First-principles data

With LDA, we obtain for Cs2TeCl4I2 (I4/mmm) (at 3 GPa) a calculated energy band gap of 1.09 eV.
With LDA, we obtain for Mo2Ge3 (I4/mmm) a calculated energy band gap of 0.00 eV.
Measurements on FeGe2 (I4/mcm) at ambient pressure find a band gap of 0 eV (metallic, no gap). With rMGGAC, we obtain for FeGe2 (I4/mcm) (at 3 GPa) a calculated energy band gap of 0.00 eV.
With M06-SX, we obtain for BaMgIn3 (I-4m2) (+1% biaxial strain in the (001) plane) a calculated energy band gap of 0.00 eV.